First-principles data

crystal; symmetry; method; remark; result; observed
Mn2O3(OH); Pmc2_1; r2SCAN; -; "density ρ 4.52 g/cm^3; energy above the convex hull of competing phases 3 meV/atom; cohesive energy (E_coh) 4.71 eV/atom"; -
CuNbW2S6 (copper niobium tungsten sulfide); Amm2; PBE; -; "density ρ 5.90 g/cm^3; energy above the convex hull of competing phases 41 meV/atom; cohesive energy (E_coh) 5.36 eV/atom"; -
G-phase Zr6Co7Al16; -; r2SCAN; the magnetic order is undecided; "maximum atomic magnetic moment μ_max 0.84 Bohr magnetons; saturation magnetic polarisation Js 0.20 T; abs((N_↑ − N_↓)/(N_↑ + N_↓)) at EF 36 %"; -
Li3As (lithium arsenide); Fm-3m; r2SCAN; -; enthalpy of formation -0.79 eV/atom; Li3As (P63/mmc): formation enthalpy = -340 kJ/mol
Y2FeSbO7; Imma; r²SCAN+U; -; enthalpy of formation -2.80 eV/atom; -
Cs2MnBr4 (cesium manganese bromide); Pnma; r²SCAN+U+rVV10; -; "maximum atomic magnetic moment μ_max 4.38 Bohr magnetons; saturation magnetic polarisation Js 0.00 T; magnetic energy difference ΔE = E_other − EFM (lowest-energy other order) -1 meV per magnetic atom"; -
Ba2ZnAs2 (barium zinc arsenide); Ibam; HSE06; -; volume 30.8 Å^3/atom; volume = 30.14 Å³/atom (200 K, diffraction)
6H-Ba3CaRu2O9; -; r2SCAN; -; "maximum atomic magnetic moment μ_max 1.41 Bohr magnetons; saturation magnetic polarisation Js 0.00 T"; -
Na2CaMnCl6; R-3; r²SCAN+U; -; volume 24.9 Å^3/atom; -
CuBe2BS4; Pmn21; PBE; -; enthalpy of formation -0.71 eV/atom; -
Li-La-Zn compound LiLa2Zn2; P4/mbm; r2SCAN; -; volume 25.9 Å^3/atom; -
CdMnS2 (cadmium manganese sulfide); R3m; HSE06; -; "maximum atomic magnetic moment μ_max 4.33 Bohr magnetons; saturation magnetic polarisation Js 0.00 T; magnetic energy difference ΔE = E_other − EFM (lowest-energy other order) -50 meV per magnetic atom"; -
AgTiF6 (silver titanium fluoride); P2_1/c; r2SCAN; -; enthalpy of formation -2.70 eV/atom; -
LaRuSi (lanthanum ruthenium silicide); P4/nmm; r²SCAN+rVV10; -; volume 21.2 Å^3/atom; volume = 20.92 Å³/atom (diffraction)
Lu-Fe-Ga compound LuFe2Ga2; I4/mmm; r2SCAN; -; computed E_gap 0.00 eV; -
full-Heusler Rh2MnGe; -; r²SCAN+rVV10; -; "maximum atomic magnetic moment μ_max 3.85 Bohr magnetons; saturation magnetic polarisation Js 1.07 T; abs((N_↑ − N_↓)/(N_↑ + N_↓)) at EF 83 %; magnetic energy difference ΔE = E_other − EFM (lowest-energy other order) 49 meV per magnetic atom"; saturation moment per atom = 1.07 μB (L2_1)
CsTl3TiO4; P1; HSEsol; -; enthalpy of formation -1.61 eV/atom; -
Ra2MnIF5; Immm; HSE06; -; computed E_gap 5.31 eV; -
LaPdAuSnGe; P4/nmm; r2SCAN; -; "density ρ 9.63 g/cm^3; energy above the convex hull of competing phases 13 meV/atom; cohesive energy (E_coh) 4.49 eV/atom; total DOS at the Fermi energy 0.43 per eV per atom"; -
Rb2TeSe4; Cmcm; r²SCAN+rVV10; -; computed minimum direct energy gap 0.94 eV; -
double perovskite Sr2FeIrO6; C2/m; r2SCAN; -; "density ρ 7.09 g/cm^3; energy above the convex hull of competing phases -17 meV/atom; cohesive energy (E_coh) 5.33 eV/atom; total DOS at the Fermi energy 0.20 per eV per atom"; -
ordered Ge0.5Si0.5; R-3m; HSE06; -; computed minimum direct energy gap 1.19 eV; -
Gd-Co-Ga compound Gd2Co3Ga; R-3m; r2SCAN; -; magnetic moment per atom 1.75 μ_B/atom; -
CrVO4 (chromium vanadium oxide); I4_1md; PBE+U; -; magnetic moment per atom 0.50 μ_B/atom; -